First-principles data

When kotoite-type Ni3(BO3)2 is calculated with HSE06+D3 (remark: D3 may have made this false; in its own antiferromagnetic order), the net magnetization is 0.0 μB/atom.
When TbMnO3 in Pnma is calculated with optB86b-vdW (remark: in its own antiferromagnetic order; 4f moments left out), the net magnetization is 0.0 μB/atom.
When inverse spinel CoGa2O4 in Imma, #74 is calculated with BEEF-vdW (remark: in its own antiferromagnetic order), the net magnetization is 0.0 μB/atom.
When BaMn2P2 in I4/mmm, #139 is calculated with r2SCANh (remark: in its own antiferromagnetic order), the net magnetization is 0.0 μB/atom.
When FeAl in Pm-3m, #221 is calculated with HSEsol (remark: in its own antiferromagnetic order), the net magnetization is 0.0 μB/atom.
When KEuPSe4 in P21/m, #11 is calculated with r2SCAN0, the net magnetization is 1.0 μB/atom.
We ran hybrid DFT (HSE06) on WAl4 in Cm, #8 and found that its net magnetization is 0.0 μB/atom.
When MnAl2O4 spinel in Fd-3m is calculated with optB88-vdW (remark: in its own antiferromagnetic order), the net magnetization is 0.0 μB/atom.
We ran rVV10 on NiPS3 in C2/m, #12 (remark: in its own antiferromagnetic order) and found that its net magnetization is 0.0 μB/atom.
We ran DFT (PBE) on GdCd4O(BO3)3 in Cm, #8 and found that its net magnetization is 0.4 μB/atom.
We ran vdW-DF3-opt2 on α-Cr2O3 (remark: in its own antiferromagnetic order) and found that its net magnetization is 0.0 μB/atom.
When spinel CdCr2Se4 in Fd-3m, #227 is calculated with HSE06+D3 (remark: D3 may have made this false), the net magnetization is 0.9 μB/atom. Measurements on CdCr2Se4 (Fd-3m) find a saturation moment per atom of 0.8443 μB (single crystal, 4.5 K, dc saturation magnetization at 60 kOe).
When gamma′-Ni3Al is calculated with r2SCAN0, the net magnetization is 0.3 μB/atom. When it is measured, the saturation moment per atom is 0.0575 μB (L12).
When Mn2ZnAs2 in P-3m1, #164 is calculated with revPBE (remark: in its own antiferromagnetic order), the net magnetization is 0.0 μB/atom.
When fcc Ir in Fm-3m is calculated with r2SCAN+rVV10, the net magnetization is 0.0 μB/atom.
When corundum-type V2O3 is calculated with hybrid DFT (HSE06) (remark: in its own antiferromagnetic order), the net magnetization is 0.0 μB/atom.
We ran r2SCAN+rVV10 on cubanite (CuFe2S3) in Pnma (remark: in its own antiferromagnetic order) and found that its net magnetization is 0.0 μB/atom.
We ran hybrid DFT (HSE06) on schreibersite (Fe3P) and found that its net magnetization is 2.2 μB/atom. Measurements on it find a net moment of 1.38 μB/atom (extrapolated to 0 K, from the saturation magnetisation, on bulk and powder samples).
When Nb3Ir in Pm-3n, #223 is calculated with PBE+D3, the net magnetization is 0.0 μB/atom.
When L12-ordered Fe3Pt is calculated with B3LYP, the net magnetization is 2.4 μB/atom. Experiment gives it a saturation moment per atom of 2.2 μB (Cu3Au (L1_2) type, ordered, extrapolated to 0 K, magnetization).
We ran PBE+D3 on Sr2CuO2Cl2 in I4/mmm and found that its net magnetization is 0.0 μB/atom.
We ran vdW-DF2 on Cr2N in P-31m, #162 (remark: in its own antiferromagnetic order) and found that its net magnetization is 0.0 μB/atom.
When Cr5B3 in I4/mcm, #140 is calculated with r2SCAN-L, the net magnetization is 0.0 μB/atom.
When orthorhombic YFeO3 in Pnma, #62 is calculated with revPBE (remark: in its own antiferromagnetic order), the net magnetization is 0.0 μB/atom.